compound  space group  system  method  remark  formation energy [eV/atom]  experiment
Sn$_{3}$S$_{4}$Se$_{2}$  P$\bar{3}$m1, trigonal  -  PBE+D3(BJ)  -  -0.5  -
TiTaRu2  P4/mmm  -  DFT-PBEsol  -  -0.5  -
NaLiV4O8  F-43m  -  DFT-PBE  -  -2.3  -
ordered Sn$_{1.5}$Ge$_{1.5}$N$_{4}$  R3, rhombohedral  -  PET-OMat-S (machine-learned potential)  -  0.2  -
AsNbO4  Pnna  -  DFT-PBEsol  -  -2.1  -
SnZnO$_{2}$  P4mm, tetragonal  -  r2SCAN+D3(BJ)  -  -1.3  -
AgInSTe  I2$_{1}$2$_{1}$2$_{1}$, orthorhombic  -  DFT-r2SCAN  doubtful: it includes the strain energy of another functional's geometry  -0.4  -
In$_{2}$GaAlO$_{4}$  P$\bar{3}$m1, trigonal  -  DFT-r2SCAN  -  -2.0  -
HfMoSe4  -  freestanding sheet  MACE-MPA-0 (machine-learned potential)  -  -0.9  -
PbCdCl4  P4/mmm  -  PET-MAD-S 1.6 (machine-learned potential)  -  -1.3  -
Pd$_{5}$NiGeSi$_{2}$  Amm2, orthorhombic  -  DFT-PBE  -  -0.6  -
TiSi$_{2}$O$_{6}$  C222, orthorhombic  -  DFT-PBE  -  -2.9  -
PbCdTe$_{2}$  P$\bar{6}$m2, hexagonal  -  PBE+D3(BJ)  -  -0.1  -
CdBe2Ge2  P4/nmm  -  WC  doubtful: it includes the strain energy of another functional's geometry  0.3  -
ZnPb$_{2}$SnO$_{5}$  P3m1, trigonal  -  revTPSS  doubtful: it includes the strain energy of another functional's geometry  -1.1  -
TiMoRh$_{3}$Co$_{3}$  P$\bar{4}$m2, tetragonal  -  DFT-PBE  doubtful: it includes the strain energy of another functional's geometry  -0.2  -
HfSn$_{2}$O$_{6}$  P$\bar{3}$m1, trigonal  -  DFT-PBE  -  -2.0  -
AuNi$_{2}$  Immm, orthorhombic  -  MACE-MPA-0 (machine-learned potential)  -  0.1  -
CuIn$_{2}$  P$\bar{3}$m1, trigonal  -  PET-OMat-S (machine-learned potential)  -  0.1  -
Ca$_{2}$H$_{2}$ClBr  P4mm, tetragonal  -  r2SCAN+D3(BJ)  -  -1.7  -
ordered Ti$_{0.5}$Hf$_{0.5}$O$_{2}$  Cmmm, orthorhombic  -  WC  -  -3.4  HfTiO4 (orthorhombic alpha-PbO2 type, disordered, Pbcn): formation enthalpy -2034 kJ/mol, or -3.513 eV/atom (powder, 298 K, oxide-melt solution calorimetry with tabulated oxide enthalpies)
NiAs-type PtSb  P6$_{3}$/mmc, hexagonal  -  MACE-MPA-0 (machine-learned potential)  -  -0.4  formation enthalpy -105 kJ/mol (298.15 K, direct synthesis calorimetry)
HoCoCrSi$_{2}$  Ibam, orthorhombic  -  DFT-PBE  -  -0.5  -
Li$_{2}$SbTaO$_{6}$  R3, rhombohedral  -  DFT-r2SCAN  doubtful: it includes the strain energy of another functional's geometry  -2.4  -